formula & space group & method & result & lab value \\
\hline
A15 AuZr$_{3}$ & - & HSEsol & lattice constant a 5.455 Å & a = 5.482 Å (A15) \\
ZrS$_{3}$ & P2$_{1}$/m & r²SCAN & lattice constant a 5.185 Å; b-axis lattice constant 3.650 Å; c lattice constant 9.248 Å; lattice parameter β 97.44 deg & a = 5.111, b = 3.618, c = 8.973 Å (powder XRD at room temperature, on the paper's own axes) \\
rock salt NdN & - & HSE06+D3 & lattice constant a 5.089 Å & a = 5.129 Å (diffraction) \\
CsOH & Cmc2$_{1}$ & AM05 & lattice constant a 4.371 Å; b-axis lattice constant 11.342 Å; c lattice constant 4.480 Å & - \\
fluorite-type TiH$_{2}$ & - & r²SCAN+D3 & lattice constant a 4.376 Å & a = 4.453 Å (powder, 295 K, X-ray diffraction) \\
pyrite CoS$_{2}$ & - & r²SCAN & lattice constant a 5.528 Å & a = 5.536 Å (single crystal) \\
NiLuSi$_{3}$ & Cmmm & optB86b-vdW & lattice constant a 3.884 Å; b-axis lattice constant 20.816 Å; c lattice constant 3.883 Å & - \\
CeSi & Pnma & SCAN & lattice constant a 8.205 Å; b-axis lattice constant 3.902 Å; c lattice constant 5.919 Å & a = 8.3, b = 3.955, c = 5.952 Å (diffraction, on the paper's own axes) \\
EuPO4 & P21/c & RPBE & lattice constant a 6.504 Å; b-axis lattice constant 7.113 Å; c lattice constant 8.268 Å; lattice parameter β 125.39 deg & b = 6.862 Å (diffraction, on the paper's own axes) \\
corundum-type Ta$_{2}$Mg$_{4}$O$_{9}$ & - & LDA & lattice constant a 5.104 Å; c lattice constant 13.863 Å & a = 5.17, c = 14.143 Å (Nb2Mn4O9 type) \\
Li2SO4·H2O & P21 & RPBE & lattice constant a 5.684 Å; b-axis lattice constant 5.044 Å; c lattice constant 8.454 Å; lattice parameter β 107.49 deg & a = 5.448, b = 4.834, c = 8.141 Å (single crystal, 90 K, single-crystal X-ray diffraction, on the paper's own axes) \\
WK$_{2}$O$_{4}$ & C2/m & AM05 & lattice constant a 12.468 Å; b-axis lattice constant 6.209 Å; c lattice constant 7.620 Å; lattice parameter β 116.23 deg & a = 12.39, b = 6.105, c = 7.56 Å (crystal structure determination, on the paper's own axes) \\
TiAl3-type Pt$_{3}$V & - & BLYP & lattice constant a 3.957 Å; c lattice constant 8.083 Å & a = 3.839 Å (X-ray powder diffraction) \\
C15 CaAl2 & Fd-3m & r²SCAN+D4 & lattice constant a 7.958 Å & a = 8.02 Å (C15 Laves) \\
K$_{3}$SbS$_{4}$ & Cmc2$_{1}$ & BLYP & lattice constant a 11.190 Å; b-axis lattice constant 11.805 Å; c lattice constant 7.974 Å & a = 10.731, b = 11.279, c = 7.709 Å (powder, 295 K, synchrotron X-ray diffraction, on the paper's own axes) \\
cubic TiSrO$_{3}$ & Pm$\bar{3}$m & r²SCAN0 & lattice constant a 3.881 Å & a = 3.899 Å (cubic) \\